Calculated properties

A (1 1 0) slab of hafnon (HfSiO<sub>4</sub>) (4.7 Å slab) was studied in GGA-PBE, where its computed minimum direct energy gap equals 3.950 eV. Within DFT-LDA, a sheet of In2TeSe (R3m) (3 layers) is found to have a computed minimum direct energy gap of 0.493 eV. Hf2ZrS4Se2 (C2/m) was studied in HSE06@PBE, where its computed minimum direct energy gap equals 1.834 eV. Measurements on bulk Cs2SnCl6 (vacancy-ordered double perovskite, Fm-3m) find a band gap of 3.9 eV. A (1 1 1) slab of vacancy-ordered double perovskite Cs<sub>2</sub>SnCl<sub>6</sub> (12.4 Å slab) was studied in DFT-LDA, where its computed minimum direct energy gap equals 2.238 eV. The (010) surface of Al2AsP (Pmc21) (13.6 Å film) was studied in GGA-PBE, where its computed minimum direct energy gap equals 1.562 eV. Within GGA-PBE, a (010) slab of SrCl<sub>2</sub> (around 13 angstroms thick, outermost chlorine swapped out for fluorine) is found to have a computed minimum direct energy gap of 5.010 eV. Within PBEsol0, a (1 0 0) slab of tetragonal Li<sub>3</sub>PS<sub>4</sub> (I-42m) (13.9 Å slab) is found to have a computed minimum direct energy gap of 3.959 eV. As measured, bulk Si (Fd-3m) has a smallest direct gap of 3.4 eV (298 K, at Γ). Within HSE06@PBE, a (1 1 0) slab of Si (7.7 Å film with H-terminated surfaces) is found to have a computed minimum direct energy gap of 1.852 eV. Within HSE06@PBE, a (0 0 1) slab of orthorhombic Li<sub>9</sub>Bi<sub>2</sub>Sb (Immm) (7.0 Å slab) is found to have a computed minimum direct energy gap of 1.028 eV. A (0001) slab of Lu<sub>2</sub>O<sub>3</sub> (around 12 angstroms thick, outermost oxygen swapped out for selenium) was studied in GGA-PBE (remark: doubtful), where its computed minimum direct energy gap equals 1.405 eV. monoclinic RbBiO<sub>2</sub> (C2/c) was studied in GGA-PBEsol, where its computed minimum direct energy gap equals 2.024 eV. monoclinic ordered Sc<sub>0.5</sub>Al<sub>0.5</sub>N (C2/m) was studied in revPBE, where its computed minimum direct energy gap equals 1.744 eV. Measurements on InS (β, orthorhombic) find a smallest direct gap of 2.58 eV. Within optB86b-vdW, hexagonal InS (P6<sub>3</sub>/mmc) is found to have a computed minimum direct energy gap of 0.752 eV. Measurements on Cd0.2Zn0.8Se (alloy, zincblende, F-43m) find a band gap of 2.37 eV (film, 300 K, spectroscopic ellipsometry). tetragonal ordered Cd<sub>0.2</sub>Zn<sub>0.8</sub>Se (I-4m2) was studied in GGA-PBE, where its computed minimum direct energy gap equals 1.330 eV. The (11-20) surface of CaGa2As2 (R-3m) (8.1 Å film) was studied in HSE06 hybrid DFT, where its computed minimum direct energy gap equals 0.739 eV. In the lab, bulk ZnS (2H, P63mc) shows a band gap of 3.91 eV (2 K, gap at Gamma). A (11-20) slab of wurtzite ZnS (P6<sub>3</sub>mc) (3.8 Å slab) was studied in HSE06@PBE, where its computed minimum direct energy gap equals 4.314 eV. A 2D sheet of monoclinic HfSn<sub>3</sub>S<sub>4</sub>Se<sub>4</sub> (Pm) (2-layer) was studied in HSE06@PBE, where its computed minimum direct energy gap equals 1.579 eV. Within HSE03, a sheet of InSbSeTe2 (R3m) (1 layer) is found to have a computed minimum direct energy gap of 0.981 eV. A (11-20) slab of trigonal Rb<sub>4</sub>PtPdC<sub>4</sub> (P-3m1) (5.3 Å slab) was studied in PBE0@PBE, where its computed minimum direct energy gap equals 2.118 eV. A (0 0 1) slab of pyrite-type OsSe<sub>2</sub> (8.9 Å slab) was studied in GGA-PBEsol, where its computed minimum direct energy gap equals 0.271 eV. Within LDA (VWN), tetragonal SbOBr (P4/nmm) is found to have a computed minimum direct energy gap of 1.886 eV. orthorhombic GaAl<sub>2</sub>As<sub>3</sub> (Imm2) was studied in PW91, where its computed minimum direct energy gap equals 1.529 eV. Within HSE06+D3(BJ), a (0 1 0) slab of monoclinic SnGeSiN<sub>4</sub> (P2<sub>1</sub>/m) (7.8 Å slab) is found to have a computed minimum direct energy gap of 1.187 eV. A (0 0 1) slab of tetragonal ordered Ge<sub>0.5</sub>Si<sub>0.5</sub>O<sub>2</sub> (P-42<sub>1</sub>m) (16.7 Å slab) was studied in GGA-PBEsol, where its computed minimum direct energy gap equals 0.927 eV. A 2D sheet of monoclinic SnPtSe<sub>4</sub> (C2/m) (2-layer) was studied in rev-vdW-DF2, where its computed minimum direct energy gap equals 0.724 eV. Experiment gives bulk TeO2 (alpha-TeO2 (paratellurite), P41212) a smallest direct gap of 3.79 eV (powder, diffuse reflectance spectroscopy). Within GGA-PBE, a (0 1 0) slab of orthorhombic TeO<sub>2</sub> (P2<sub>1</sub>2<sub>1</sub>2<sub>1</sub>) (4.9 Å slab) is found to have a computed minimum direct energy gap of 2.899 eV. As measured, bulk TiS3 (P21/m) has a band gap of 1.3 eV. Within HSE06 hybrid DFT, a 2D sheet of monoclinic TiS<sub>3</sub> (P2<sub>1</sub>/m) (2-layer) (remark: doubtful: the run may have ended in a false, metastable or unconverged electronic or spin state) is found to have a computed minimum direct energy gap of 1.101 eV. monoclinic MoSTe (Cm) was studied in HSE06@PBE, where its computed minimum direct energy gap equals 1.715 eV. A (11-20) slab of rhombohedral PbSnSSe (R3m) (6.4 Å slab) was studied in HSE06@PBE, where its computed minimum direct energy gap equals 1.217 eV. In the lab, GeSe (Pnma) shows a smallest direct gap of 1.52 eV (nanostructure, 4 layers, diffuse reflectance). A 2D sheet of α-GeSe (Pnma) (4-layer) was studied in LDA (VWN), where its computed minimum direct energy gap equals 0.808 eV. In experiments on bulk LiTaO3 (R3c), the smallest direct gap is 4.9 eV (298 K). A (11-20) slab of ferroelectric LiTaO<sub>3</sub> (10.3 Å slab) was studied in GGA-PBE, where its computed minimum direct energy gap equals 3.547 eV. A (11-20) slab of trigonal In<sub>2</sub>AlAs<sub>2</sub>Sb (P3m1) (4.3 Å slab) was studied in HSE06 hybrid DFT, where its computed minimum direct energy gap equals 2.325 eV.